At the DFT (r2SCAN) level, GaN3Ti4 [P6_3/mmc] shows an atomic volume of 11.2 Å³/atom. At the PBE0 level, Lu17Al6TcO36 [P1] shows an atomic volume of 12.3 Å³/atom. At the DFT (r2SCAN) level, N4Sc2Zr3 [P-3m1] shows an atomic volume of 13.4 Å³/atom. According to r²SCAN+rVV10, Si3Sn [P-4m2] has an atomic volume of 23.3 Å³/atom. According to DFT (r2SCAN), CuNb53 [Pm-3m] (no spin) has an atomic volume of 17.9 Å³/atom. At the r²SCAN+rVV10 level, AsCo2Sn [P2_1/c] shows an atomic volume of 14.4 Å³/atom. At the r²SCANh level, AsBiCa2O6 [Cmc2_1] shows an atomic volume of 14.6 Å³/atom. Experimentally, it has a volume of 14.75 Å³/atom (diffraction). According to DFT (r2SCAN), Nb6RuZn [Pm-3] has an atomic volume of 17.0 Å³/atom. According to DFT (r2SCAN), AsLa3N2 [Pmmn] has an atomic volume of 23.3 Å³/atom. According to r²SCAN+rVV10, Pb2SSe [R-3m] has an atomic volume of 27.6 Å³/atom. At the DFT (r2SCAN) level, Si3Ti2 [Immm] shows an atomic volume of 14.7 Å³/atom. According to DFT (r2SCAN), Al13Fe2 [P-1] has an atomic volume of 14.9 Å³/atom. At the r²SCAN+D4 level, Bi4Pt3Te2 [P31m] shows an atomic volume of 26.5 Å³/atom. At the DFT (r2SCAN) level, HoInRh [P-62m] shows an atomic volume of 20.8 Å³/atom. Measurements on HoInRh (P-62m) find a volume of 20.72 Å³/atom (diffraction). According to r²SCAN+rVV10, AgBr3Pb [Cmcm] has an atomic volume of 27.7 Å³/atom. According to r²SCAN+rVV10, CdHgSTe [I2_12_12_1] has an atomic volume of 29.6 Å³/atom. At the r²SCAN+U+rVV10 level, tetragonal strontium nickel tungstate shows an atomic volume of 12.2 Å³/atom. In experiments on Sr2NiWO6 (I4/m), the volume is 12.22 Å³/atom (diffraction). At the r²SCAN+U level, CrTiSbO6 [P42nm] shows an atomic volume of 10.7 Å³/atom. At the DFT (r2SCAN) level, KP2Ru2 [I4/mmm] shows an atomic volume of 20.2 Å³/atom. At the DFT (r2SCAN) level, Fe5Pt6Ga [Immm] shows an atomic volume of 14.1 Å³/atom. According to r²SCAN+U, BaFeKNa2O18Si4Ti3 [P1] has an atomic volume of 12.7 Å³/atom. According to DFT (r2SCAN), AlNZr2 [P6_3/mmc] has an atomic volume of 16.4 Å³/atom. According to DFT (r2SCAN), IrO16Zr7 [P1] has an atomic volume of 11.5 Å³/atom. At the DFT (r2SCAN) level, Cr3FeO8Zn2 [R-3m] shows an atomic volume of 10.4 Å³/atom. According to DFT (r2SCAN), Si6TaW2 [C222] has an atomic volume of 13.7 Å³/atom. At the DFT (r2SCAN) level, B3Ba4O10Tb [Cm] shows an atomic volume of 16.2 Å³/atom. At the DFT (r2SCAN) level, zinc-blende cobalt monoxide shows an atomic volume of 11.4 Å³/atom. Experiment gives CoO (Fm-3m) a volume of 9.68 Å³/atom (diffraction). According to HSE06+D3, Ag2GeS3 [Cmc2_1] has an atomic volume of 21.5 Å³/atom. As measured, it has a volume of 22.06 Å³/atom (diffraction). At the DFT (r2SCAN) level, ZrMn6Ge6 [P6/mmm] shows an atomic volume of 14.2 Å³/atom. Measurements on it find a volume of 14.27 Å³/atom (diffraction). At the DFT (r2SCAN) level, AsNOTh2 [P3m1] shows an atomic volume of 19.9 Å³/atom. According to hybrid DFT (HSE06), GeSiS4 [I222] has an atomic volume of 32.6 Å³/atom. According to hybrid DFT (HSE06), SrV4O9 [P4/n] has an atomic volume of 13.6 Å³/atom. When it is measured, the volume is 13.19 Å³/atom (diffraction).